First-principles data

formula  space group  case  functional  volume [Å³/atom]  lab value
CuNiTi2F11  C2/m  -  PBE+U  12.7  -
SnPt3S4  Pmmm  -  PET-OMAD-S (machine-learned potential)  20.2  -
In2Ga2SbBi3  Pm  -  PBEsol  27.0  -
barium titanium lead oxide (Ba₂TiPbO₆)  P4/mmm  under 4 GPa  PBEsol  13.8  -
strontium copper gallium phosphide (SrCuGaP₂)  I4̄m2  -  PET-OMat-S (machine-learned potential)  19.5  -
NbSSe  R3m  -  PBE+D3(BJ)  19.7  -
1T-platinum(IV) selenide  -  under 2 GPa  PBE+D3(BJ)  19.2  PtSe2 (P-3m1) at ambient pressure: volume = 20.18 Å³/atom (diffraction)
C₈PbSi₇  P3m1  under 4 GPa  LDA  10.8  -
Cl₅Hf₂SiSr₂  Immm  -  MACE-MPA-0 (machine-learned potential)  24.4  -
F₈GePb₂Sn  P4mm  -  rVV10  15.8  -
lead zirconium hafnium oxide (Pb₂ZrHfO₆)  Pmm2  -  MACE-MPA-0 (machine-learned potential)  14.9  -
Ni3In3Sn2  Pm  -  PBEsol  18.5  -
intermetallic LaPd₅  P6/mmm  -3% (0001) biaxial strain  SCAN  17.6  unstrained LaPd5 (P6/mmm): volume = 17.97 Å³/atom (diffraction)
strontium zirconium hafnium oxide (Sr₂ZrHfO₆)  Amm2  -  PBE  14.4  -
Br₃Cs₂I₃Sn₂  Pmmm  -1.5% (001) biaxial strain  MACE-MPA-0+D3(BJ) (machine-learned potential)  42.2  -
Ir3HgN  Pm-3m  -  PET-OMat-S (machine-learned potential)  14.5  -
CN₂Zr₃  C2/m  -  r2SCAN  12.4  -
TiTaNb2Ni8  R3m  -  PBEsol  12.4  -
CSi₇  P3m1  under 6 GPa  MEAM (force field)  16.6  -
yttrium tantalum oxide (Y₃TaO₇)  Cmcm  -  PBEsol  13.0  Y3TaO7 (C2221): volume = 13.17 Å³/atom (diffraction)
alpha-gallium(III) nitride  -  uniaxially strained by +0.5% along [112̄0]  vdW-DF-cx  11.7  unstrained GaN (P63mc): volume = 11.52 Å³/atom (diffraction)
hexagonal Bi₂Ge₂Te₅  -  -  r2SCAN+rVV10  31.2  -
TiW2  I4/mmm  -  revPBE  16.3  -
Cd4S2SeTe  P3m1  -  PBEsol  27.9  -